Calculated properties

Compound, Symmetry, System, Method, Transverse speed of sound in a polycrystal [km/s], Elastic Debye temperature [K], lab value
monoclinic Ge2CO6, C2, -, PBEsol, 3.076, 456.6, -
SnGeSi4, P3m1, -, r2SCAN, 3.884, 450.9, -
monoclinic Sr2ZrSnO6, C2/m, -, LDA, 3.496, 491.8, -
rhombohedral ordered AlP0.5As0.5, R3m, -, PBE, 3.800, 447.6, -
orthorhombic In2GaP2As, Imm2, -, PBE, 2.686, 301.4, -
orthorhombic ordered Cd0.5Zn0.5SnSb2, Ama2, -, MACE-MPA-0 (machine-learned potential), 1.366, 141.5, -
tetragonal titanium dioxide, P4_2/mnm, on the lattice of SnO2, PBEsol, 4.650, 664.1, "unstrained TiO2 (rutile, P42/mnm): transverse speed of sound = 5.04 km/s (isotropic polycrystalline average), Debye temperature = 760 K"
Ga5P3As2, R3m, -, PBE, 3.227, 380.0, -
orthorhombic ordered Si0.5Ge0.5, Pmma, -, LDA, 3.886, 466.4, -
cubic iron, Fm-3m, -, PBEsol, 4.485, 689.8, "Fe (Im-3m): transverse speed of sound = 3.23 km/s (polycrystal, 293 K), Debye temperature = 464 K (300 K, from elastic constants)"
silicon-III, -, -, PBE, 4.981, 619.3, "Debye temperature = 517 K (polycrystal, calorimetric, low-temperature heat capacity); Si (Fd-3m): transverse speed of sound = 5420 m/s (average value)"
tetragonal ordered In0.5Ga0.5P, P-4m2, -, r2SCAN, 3.114, 362.7, -
monoclinic ordered HgS0.5Se0.5, Cc, -, Stillinger-Weber (force field), 1.631, 182.7, -
monoclinic YInAl2N4, P2/m, -, PBEsol, 4.537, 677.8, -
orthorhombic TaRuRhCo, Pmmm, -, PBE, 3.203, 441.7, -
orthorhombic ordered Ga0.25Al0.75Sb0.5As0.5, Amm2, -, PBEsol, 2.785, 311.7, -
AlB2-type BaGa2, -, -, PBEsol, 2.240, 243.4, -
orthorhombic HfSnGe2O8, Cmm2, -, PBEsol, 3.895, 583.8, -
BaMgOS, Cmcm, -, PBEsol, 2.832, 345.9, -
orthorhombic GeHfO4, Cmmm, -, PBEsol, 3.808, 569.6, -
orthorhombic B3As2Sb, Imm2, -, revPBE+D3(BJ), 4.533, 605.5, -
orthorhombic WNb, Cmmm, on the lattice of WMo, r2SCAN, 2.663, 356.2, -
orthorhombic In3P2As, Imm2, -, PBEsol, 2.447, 273.3, -
monoclinic Na2AgAl3O6, C2/c, -, PBEsol, 3.904, 604.7, -